crystal, space group, system, method, remark, result, experiment
L12 TaCo3, Pm-3m, "Sn substituting for Co, 1 in 24", r2SCAN, -, lattice constant a 3.634 Å; mean distance from the doped site to its 12 nearest neighbours 2.654 Å; change in volume per atom 2.776 %, -
SiO2, "C2/c, monoclinic", "substitutional vanadium impurity at the Si site (site 2 of 2), 1/18 substitution", PBEsol, -, net spin moment of the cell 1 μB; largest spin moment on one atom 0.752 μB, -
ZrNAt, "Pmmn, orthorhombic", -, rev-vdW-DF2, -, volume 25.4 Å³ per atom, -
double perovskite Ba2ZnReO6, -, -, r2SCAN, -, lattice constant a 8.100 Å, "a = 8.09 Å (90 K, synchrotron X-ray powder diffraction)"
TiTa5Ni2 intermetallic, "P-4m2, tetragonal", -, AM05, -, density of states within about 0.4 eV of the Fermi level 0.798 states/eV per atom, -
W3CrB4 (tungsten chromium boride), "Imm2, orthorhombic", -, SevenNet-0 (machine-learned potential), without LO-TO splitting, top optical phonon 589 cm⁻¹, -
Fr5Br2I3, "C2/m, monoclinic", "(110) facet, 15.2 Å thick", HSE12, -, theoretical smallest direct gap 4.534 eV, -
CaSb, P63/mmc, -, PET-MAD-S 1.6 (machine-learned potential), -, volume 32.3 Å³ per atom, -
HfPd8Al2 intermetallic, "Immm, orthorhombic", "(001) facet, 6.1 Å thick", r2SCAN, -, mean distance to the nearest neighbour 2.571 Å; distance between the film's outermost nuclei 4.043 Å; shortest distance between two atoms 2.493 Å, -
V5Al3 intermetallic, "I4/mmm, tetragonal", "(100) facet, 7.3 Å thick", r2SCAN, -, mean distance to the nearest neighbour 2.546 Å; distance between the film's outermost nuclei 5.781 Å; shortest distance between two atoms 2.461 Å, -
CrB-type VB, -, "(100) facet, 9.0 Å thick", LDA (VWN), doubtful: it includes the strain energy of another functional's geometry, surface energy 4.92 J/m², -
Na3VBr6 (sodium vanadium bromide), "C2, monoclinic", -, r2SCAN+D3(BJ), doubtful: it includes the strain energy of another functional's geometry, energy of formation -1.69 eV per atom, -
Y3CuAl3Si2 (yttrium copper aluminum silicide), "P-62m, hexagonal", -, PET-OMAD-S (machine-learned potential), -, volume 18.6 Å³ per atom, -
Zr4C2SbS, "P-6m2, hexagonal", -, LDA, -, density of states within about 0.4 eV of the Fermi level 0.393 states/eV per atom, -
Cd2SnSiAs4, "I-4, tetragonal", -, r2SCAN, -, theoretical widest gap near the Fermi level 0.512 eV; theoretical gap between filled and empty levels 0.512 eV, -
TiNiAl5 intermetallic, "P4/mmm, tetragonal", "Zn_Ni defect, 1/4 substitution", PBEsol+DMFT, -, largest lasting moment of a d shell in the paramagnet 0.196 μB; largest instantaneous moment of a d shell 1.668 μB, -
YPt2In intermetallic, "P21/m, monoclinic", -, PBEsol, -, energy of formation -0.91 eV per atom, -
Ba4AgZn intermetallic, "P4/mmm, tetragonal", "Pd_Ag defect, 25% Pd doping", rMS-RPBEl, -, density of states within about 0.4 eV of the Fermi level 0.995 states/eV per atom, -
InGaAlP3 (indium gallium aluminum phosphide), "Pmm2, orthorhombic", -, PBEsol, -, volume 21.9 Å³ per atom, -
Mg3RhCu2In3 intermetallic, "P-62m, hexagonal", -, PBEsol, doubtful, density of states within about 0.2 eV of the Fermi level 0.362 states/eV per atom, -
Ba2SrHf2O7, I4/mmm, -, r2SCAN, -, theoretical widest gap near the Fermi level 4.162 eV; theoretical gap between filled and empty levels 4.162 eV, -
AlB2As3, P3m1, "neutral Al vacancy, 54-atom cell, from the pure elements", TPSS, doubtful: it includes the strain energy of another functional's geometry, defect formation energy 0.47 eV, -
SnBr2, P63/m, "(10-11) surface, 8.1 Å film", r2SCAN, -, mean distance to the nearest neighbour 2.706 Å; distance between the film's outermost nuclei 8.160 Å; shortest distance between two atoms 2.624 Å, -
TaNbCN, "P63mc, hexagonal", "V_N^0 defect, supercell size: 32 atoms", HSE06, -, density of states within about 0.4 eV of the Fermi level 0.249 states/eV per atom, -